* Mn5Si3-type Y<sub>5</sub>Si<sub>3</sub>, point defect Ag<sub>Y</sub> (8-fold site), site fraction 1/30: DFT-PBEsol electronic density of states near the Fermi level (within about 0.4 eV) 0.677 states/eV per atom
* orthorhombic Cu<sub>2</sub>Y<sub>3</sub> (space group Cmmm), (100) face, 6.6 Å thick layer: DFT (r2SCAN) mean nearest-neighbour distance 2.718 Å, vertical distance between the film's topmost and bottommost nuclei 4.442 Å, shortest interatomic distance 2.499 Å
* trigonal ordered Hf<sub>0.5</sub>Zr<sub>0.5</sub>As<sub>0.5</sub>P<sub>0.5</sub> (space group P-3m1), point defect P<sub>As</sub>[0], 32 atoms per supercell, pure elements as reference: DFT (r2SCAN) defect formation enthalpy ΔH<sub>f</sub> -0.24 eV
* monoclinic Sb<sub>2</sub>AsTeS (space group C2/m): r2SCAN-L (remark: doubtful: it includes the strain energy of another functional's geometry) ΔH<sub>mix</sub> relative to Sb<sub>2</sub>AsS<sub>2</sub> (C2/m) and Sb<sub>2</sub>AsTe<sub>2</sub> (C2/m) -0.972 meV atom⁻¹
* YAgS2 (space group C2), (100) surface, 13.3 Å film: DFT-PBEsol electron affinity (EA) 4.54 eV
* 4H-zinc monosulfide (space group P6<sub>3</sub>mc), point defect I<sub>S</sub> (site 2 of 2), site fraction 1/16: DFT (r2SCAN) (remark: doubtful: the cell, or its vacuum, may be too small for this result) average distance from the impurity site to the 4 nearest atoms 2.871 Å, change in average atomic volume 3.276 %
* LiFeAs2O7 (space group C2), Si substituting for As, 1 in 6: DFT-PBEsol total spin magnetic moment of the cell 14 Bohr magnetons, largest local spin magnetic moment μ<sub>spin</sub> 3.905 Bohr magnetons
* monoclinic ordered HfS<sub>1.2</sub>Se<sub>0.4</sub>Te<sub>0.4</sub> (space group Cm), vanadium replacing Hf (next to 4 S, 1 Se and 1 Te), site fraction 1/10: r2SCAN+D3(BJ) (remark: doubtful: the moment doesn't fit the electron count, so bands are partly filled on this k-mesh) total spin magnetic moment of the cell 1.994 Bohr magnetons, largest local spin magnetic moment μ<sub>spin</sub> 1.784 Bohr magnetons
* trigonal V<sub>2</sub>MnBaLi<sub>2</sub>O<sub>8</sub> (space group P-3): hybrid DFT (HSE06) unit-cell parameter a 5.265 Å, length of lattice vector c 7.297 Å; vs observed: a = 5.289, c = 7.303 Å (293 K, diffraction)
* delafossite copper indium oxide (space group R-3m), point defect Be<sub>In</sub>, site fraction 1/7: DFT (r2SCAN) energy of substitution 0.01 eV
* Al<sub>4</sub>RhIr, film with its surfaces parallel to the (010) planes, thickness ≈ 7 Å, indices referred to the ordered cell, Ni substituted for the outermost Al: DFT (LDA) electronic density of states near the Fermi level (within about 0.2 eV) 1.292 states/eV per atom, electron spin polarization in an energy window around E<sub>F</sub> -22.08 %, largest local spin magnetic moment μ<sub>spin</sub> 0.241 Bohr magnetons
* orthorhombic Ru<sub>5</sub>V<sub>3</sub> (space group Pbam): r2SCAN+SOC electronic density of states near the Fermi level (within about 0.4 eV) 0.523 states/eV per atom
* CaTa4O11 (space group P6322): DFT (LDA) (remark: doubtful: it includes the strain energy of another functional's geometry) formation energy from the elements -3.50 eV/atom
* tetragonal strontium oxyorthosilicate (Sr<sub>3</sub>SiO<sub>5</sub>) (space group P4/ncc), point defect Ca<sub>Sr</sub> (6-fold site), site fraction 1/12: hybrid DFT (HSE06) calculated widest DOS gap near the Fermi level E<sub>F</sub> 5.536 eV, calculated gap between the highest occupied and lowest unoccupied levels 5.536 eV
* triclinic ordered In<sub>0.125</sub>Ga<sub>0.625</sub>Al<sub>0.25</sub>Sb (space group P1), point defect In<sub>Al</sub>[0] (site 1 of 2), 32-atom host supercell: DFT (r2SCAN) average displacement of first-nearest-neighbor atoms away from the defect site 0.109 Å, maximum atomic displacement in the host lattice 0.131 Å
* MnCo2Se6 (space group C2/m): r2SCAN+rVV10 (remark: without LO-TO splitting) top zone-centre optical mode 294 cm⁻¹